DFT results

When an ultrathin sheet of gallium telluride (+2.4% biaxial strain in its plane) is calculated with LDA, the ionization potential is 5.39 eV. We ran r2SCAN+rVV10 on HfPbBa2O6 (P4/mmm, no. 123) and found that its computed direct gap Eg,dir is 1.231 eV. When Sn4AuPdSb4 (C222, no. 21) (+2.4% uniaxial strain along [010], other dimensions held) is calculated with PBEsol, the stress along the uniaxial loading direction (positive for tension) is 2.205 GPa. When InBSi (P63/mmc, no. 194) is calculated with r²SCAN, the computed band gap is 0.00 eV. We ran rVV10 on CoPdSi4 (R-3m, no. 166) (at 10 GPa) and found that its density of states within about 0.2 eV of the Fermi energy is 0.189 states/eV per atom. When an ultrathin sheet of ScSnSbTe4 is calculated with PBEsol+SOC (remark: doubtful), the electron affinity (EA) is 5.27 eV. When GaAlO3 (R3c) is calculated with MACE-MPA-0+D3(BJ) (machine-learned potential), the E_f is -2.67 eV atom⁻¹. We ran PBE on ordered Sc0.75In0.25N (Pm-3m, no. 221) (-1.6% biaxial strain in the (001) plane) (remark: doubtful) and found that its average high-frequency dielectric constant is 11.87 and its long-wavelength refractive index n∞ averaged over polarisation directions is 3.445. When TiCuPt (F-43m, no. 216) is calculated with PBEsol, the theoretical density is 10.69 g/cm³, the ⟨dNN⟩ is 2.492 Å, the unit cell dimension a is 5.754 Å and the mean bond length between the Ti site and its 4 nearest neighbours is 2.492 Å. We ran TPSS on fluorite cadmium fluoride (Fm-3m, no. 225) (remark: doubtful: it includes the strain energy of another functional's geometry) and found that its energy difference ΔE with respect to the P6222 phase is -181.3 meV per atom. We ran SevenNet-l3i5 (machine-learned potential) on Al2Ta3Ti3C4 (P3m1, no. 156) and found that its isotropic shear modulus μ (Hill approximation) is 86.87 GPa, its polycrystalline Young's modulus (Hill) is 225.2 GPa, its elastic tensor component C11 is 319.1 GPa, its elastic tensor component C12 is 131.8 GPa, its elastic tensor component C13 is 119.2 GPa and its elastic tensor component C33 is 281.8 GPa. When K3Cl2Br (I4/mmm, no. 139) (+3% uniaxial strain along [110]) is calculated with PET-OMAD-S (machine-learned potential), the volume is 32.8 Å³ per atom. When unstrained FeCo (Pm-3m) is measured, the volume is 11.66 Å³/atom (diffraction). When B2 FeCo (-2% uniaxial strain along [110]) is calculated with CHGNet 0.3.0 (machine-learned potential), the volume is 11.4 Å³ per atom. When In2CuGeO6 (P-6m2, no. 187) is calculated with PBEsol, the volume is 11.7 Å³ per atom. When unstrained TiO2 (P42/mnm) is measured, the volume is 10.41 Å³/atom (diffraction). We ran PBE on rutile titanium dioxide (-0.75% biaxial strain in the (100) plane) and found that its volume is 10.6 Å³ per atom. Experiment gives Fe3Si (Fm-3m) a volume of 11.34 Å³/atom (diffraction). We ran LDA on gupeiite (triiron silicide) and found that its volume is 10.3 Å³ per atom. When rutile-type ruthenium(IV) oxide (-0.5% uniaxial strain along [001]) is calculated with PBEsol, the density of states within about 0.2 eV of the Fermi energy is 0.567 states/eV per atom, the ΔE vs. the undeformed cell is 0.360 meV per atom and the stress along the uniaxial loading direction (positive for tension) is -2.033 GPa. When SiC2O6 (C222, no. 21) is calculated with SevenNet-0+D3(BJ) (machine-learned potential), the volume is 10.0 Å³ per atom. When Zn2CdS2Se (P3m1, no. 156) is calculated with PBEsol, the computed band gap is 0.64 eV. When spinel zinc indate (+0.5% biaxial strain in the (001) plane) is calculated with PBE, the volume is 13.3 Å³ per atom. When Cu2Mn3SbO8 (R-3m) is calculated with PBE+U, the E_f is -1.67 eV atom⁻¹. When YSi2 (P6/mmm) (on the lattice of YGa2) is calculated with PBEsol, the ⟨dNN⟩ is 2.648 Å and the mean bond length between the Si site and its 3 nearest neighbours is 2.402 Å. When HfSSe (C2/m, no. 12) (+1.2% shear strain between [010] and [100]) is calculated with PET-OMat-S+D3(BJ) (machine-learned potential), the softest optical mode frequency at q = 0 (negative if unstable) is 54.99 cm-1. We ran LAK on cubic SrZrO3 (Pm-3m) (at 7.5 GPa) (remark: doubtful) and found that its hole effective mass (harmonic mean over directions) is 1.267 m_0. When Ge2V2Te5 (P-3m1, no. 164) (P-3m1 order with 0% unlike pairs) is calculated with rVV10, the volume is 27.4 Å³ per atom. We ran rSCAN on WMoN2 (P63/mmc) (-0.8% biaxial strain in the (0001) plane) and found that its density of states within about 0.2 eV of the Fermi energy is 0.328 states/eV per atom. We ran vdW-DF on ordered GaAs0.25Sb0.75 (Fmm2, no. 42) (remark: doubtful: it includes the strain energy of another functional's geometry) and found that its relative energy E_rel (reference: Pmm2 ordering) is -2.542 meV per atom. We ran Tersoff (force field) on GeSi2 (Cm, no. 8) (-1% uniaxial strain along [100]) and found that its ΔE vs. the undeformed cell is 0.917 meV per atom and its stress along the uniaxial loading direction (positive for tension) is -1.393 GPa. When indium tantalate (I41/amd, no. 141) is calculated with GLLB-SC, the computed band gap is 4.96 eV. We ran PBEsol on VTiZrN (P-6m2, no. 187) (-3% biaxial strain in the (0001) plane) and found that its strain perpendicular to the (0001) plane is 2.020 %. We ran HSE06@PBE on cubic perovskite magnesium metastannate and found that its computed direct gap Eg,dir is 3.499 eV. We ran r²SCAN on IrRuO4 (P-421m, no. 113) and found that its unit cell dimension a is 4.493 Å, its c-axis length is 6.294 Å, its theoretical density is 9.338 g/cm³, its ⟨dNN⟩ is 1.953 Å, its shortest O–X distance (X in the first shell) is 1.944 Å and its distance from O to its farthest first-shell neighbor is 2.005 Å.